CoIrO2 (R-3m) by r2SCAN+U => mean atomic volume 9.9 A^3/atom
LiCoTe2 (P-3m1) by PBE => mean atomic volume 20.5 A^3/atom
LiTe (Cmcm) by r2SCAN+rVV10 => mean atomic volume 26.2 A^3/atom
Sc5Pt4Si6 (Immm) by r2SCAN => mean atomic volume 16.6 A^3/atom
ThAl2C2 (P-3m1) by vdW-DF-cx => mean atomic volume 13.6 A^3/atom
CaIrIn4 (Pmma) by r2SCAN => mean atomic volume 23.2 A^3/atom
Ba2Bi (I4/mmm) by r2SCAN+rVV10 => mean atomic volume 50.2 A^3/atom
RbNaCoH5 (Pmmm) by r2SCAN => mean atomic volume 12.8 A^3/atom
YCuTe2 (P2/m) by HSE06+D3 => mean atomic volume 26.3 A^3/atom
MgCl2 (Pnma) by r2SCAN+rVV10 => mean atomic volume 21.7 A^3/atom; vs experiment: MgCl2 (P-3m1): volume 22.68 Å³/atom (diffraction)
SrNiP (P63/mmc) by r2SCAN => mean atomic volume 19.8 A^3/atom
SrV2O6 (C2/m) by r2SCAN+rVV10 => mean atomic volume 14.6 A^3/atom; vs experiment: SrV2O6 (Pnma): volume 12.49 Å³/atom (diffraction)
PbBi2S4 (R-3m) by r2SCAN+rVV10 => mean atomic volume 26.1 A^3/atom; vs experiment: PbBi2S4 (Pnma): volume 24.86 Å³/atom (diffraction)
CsLuCdSe3 (Cmcm) by r2SCAN => mean atomic volume 31.2 A^3/atom
Li3ClF2 (I4/mmm) by r2SCAN => mean atomic volume 11.4 A^3/atom
Hf2Ni2Bi3 (R3m) by LDA => mean atomic volume 22.4 A^3/atom